DFT results

1. orthorhombic SrIBr (space group Pnma): vdW-DF3-opt2 calculated density 5.00 g cm⁻³, E_hull (compound itself excluded from the hull) -33 meV atom⁻¹
2. AlSb grown in a hydrogen ambient (10^−1 bar, 700 °C, anion share 1) with Zn at a doping level of 10^19.5 cm⁻³ and given a post-growth anneal at 400 °C: VASP (PBEsol) log10 hole carrier concentration (cm-3) 19.50, log10 of the compensating charge density in e/cm³ 15.75, log₁₀(solubility/cm⁻³) 20.53, supersaturation expressed as a chemical potential difference -0.490 eV
3. zinc-doped GaAs with a dopant concentration of 10^19.15 cm⁻³, grown at 800 °C and anion share 0.7: VASP (PBEsol with hybrid band edges) log10 hole carrier concentration (cm-3) 19.15, log10 of the compensating charge density in e/cm³ 16.57, log₁₀(solubility/cm⁻³) 20.16, supersaturation expressed as a chemical potential difference -0.432 eV
4. tetragonal Li4PbS4 (space group I-42m): r²SCAN+rVV10 magnetic moment 0.00 μB/atom
5. orthorhombic V7Fe14Ga3Ge4 (space group Immm): DFT (r2SCAN) calculated density 8.12 g cm⁻³, E_hull (compound itself excluded from the hull) 63 meV atom⁻¹, cohesive energy (E_coh) 4.52 eV atom⁻¹, density of states at the Fermi level 0.44 per eV per atom
6. orthorhombic AgInZrS4 (space group Imma): DFT (PBEsol) computed direct band gap 0.45 eV
7. HfO2: monoclinic HfO2 with 1 C, 1 F and 3 H added, and 1 O removed, structure db9967: DFT (r2SCAN) energy relative to the initial configuration -4.48 eV
8. NV (charge state −1, cap/side/back = C/Ge/Sn) in zinc-blende SiC with strain components (−2%, +2%, +2%): VASP (PBE) axial zero-field splitting 1729 MHz, rhombic zero-field splitting parameter E 34.9 MHz, ¹³C isotropic hyperfine constant a at the C1 site 81.2 MHz, carbon-13 dipolar hyperfine constant b at the C1 site 18.7 MHz
9. cubic Na2NiH6 (space group Fm-3m): hybrid DFT (HSE06) computed direct band gap 4.89 eV
10. Mg2PtF2 (space group P-3m1): DFT (r2SCAN) computed bandgap energy 0.00 eV
11. sodium-doped SnS with a dopant concentration of 10^17.3 cm⁻³, grown at 600 °C and anion share 1: our DFT code (r²SCAN) log10 hole carrier concentration (cm-3) 20.24, log10 of the compensating charge density in e/cm³ 14.18, supersaturation expressed as a chemical potential difference -0.706 eV
12. orthorhombic InBF4 (space group Pnma): r²SCAN+rVV10 formation enthalpy -2.74 eV atom⁻¹
13. trigonal NbCu2P2 (space group P-3m1): DFT (LDA) calculated density 6.75 g cm⁻³, density of states at the Fermi level 0.57 per eV per atom
14. trigonal Ni5Bi2As4 (space group P-3m1): DFT (r2SCAN) average volume per atom 17.1 Å3/atom
15. trirutile Al2TeO6: hybrid DFT (HSE06) computed bandgap energy 4.29 eV
16. cubic Cs4AuH3 (space group Im-3m): r²SCAN+rVV10 average volume per atom 30.9 Å3/atom
17. 60 nm thick Ge layer doped with 2×10²⁰ cm⁻³ P on a substrate with 1×10¹⁶ cm⁻³ Ga after annealing for 10000 s at 600 °C: r²SCAN solubilities by mass action, with pair-diffusion equations active dopant concentration at the surface 2.56 10¹⁹ cm⁻³
18. MoTeO6 (space group R-3): DFT (r2SCAN) calculated density 5.50 g cm⁻³, E_hull (compound itself excluded from the hull) 56 meV atom⁻¹, cohesive energy (E_coh) 4.56 eV atom⁻¹
19. cubic double perovskite Pb2ScNbO6: hybrid DFT (HSE06) computed direct band gap 3.65 eV [expt.: Pb2ScNbO6 (alloy, Pm-3m): band gap 3.2 eV (optical absorption edge)]
20. cubic K3Na3Tb2Cl12 (space group Ia-3d): r²SCAN+rVV10 average volume per atom 29.6 Å3/atom
21. LiSr2NI2 (space group P-3m1), Te on I's site: r²SCAN+rVV10 room-temperature linewidth of the acceptor emission band 0.37 eV, Huang–Rhys parameter S of the defect center 14.4
22. B2 ScCu (space group Pm-3m), (111) surface: DFT (r2SCAN) γ_surf 1.55 J m-2
23. tetragonal LuZrTe (space group P4/nmm): r²SCAN+rVV10 computed bandgap energy 0.00 eV
24. magnesium-doped GaP (dopant concentration 1.2×10¹⁶/cm³, strain +0.43%): effective-mass theory with HSE06 parameters and dopant level impurity binding energy 45.3 meV, r_rms 2.49 nm
25. hexagonal ReSiB2P3 (space group P63mc): HSE06 with spin-orbit coupling computed bandgap energy 0.85 eV
26. tetragonal AcMgSi (space group I4/mmm), (0 0 1)-oriented surface: DFT (r2SCAN) work function φ 2.49 eV
27. chalcopyrite ZnSnAs2: r²SCAN+rVV10 calculated density 5.55 g cm⁻³, E_hull (compound itself excluded from the hull) -98 meV atom⁻¹, cohesive energy (E_coh) 3.07 eV atom⁻¹ [expt.: density 5.53 g/cm³ (chalcopyrite, pycnometric)]
28. KBiSe2 (space group R-3m), Pb on Bi's site: the study of a defect (r²SCAN+rVV10, against HSE06's band edges) defect formation energy (DFE) with EF at the center of the band gap, under defect-favoring growth conditions 0.14 eV
29. 575 °C-grown Ge with 10^19.9/cm³ Ga doping: our DFT code (r²SCAN) log10 hole carrier concentration (cm-3) 19.90, supersaturation expressed as a chemical potential difference -0.512 eV
30. CuGaSe2 with N impurities at 10^18 cm⁻³, obtained under growth conditions of T = 575 °C, anion share 0.9 and Cu share 1: VASP (PBEsol with hybrid band edges) log10 hole carrier concentration (cm-3) 17.58, acceptor ionization energy 0.0408 eV, log10 of the compensating charge density in e/cm³ 18.59
31. cubic RbKPt4 (space group F-43m): r²SCAN+rVV10 computed bandgap energy 0.00 eV
32. orthorhombic V2MoO8 (space group Pmn21), (0 1 0)-oriented surface: r²SCAN+rVV10 ionisation energy I at the semilocal level 8.44 eV, electron affinity χ from a semilocal functional 6.85 eV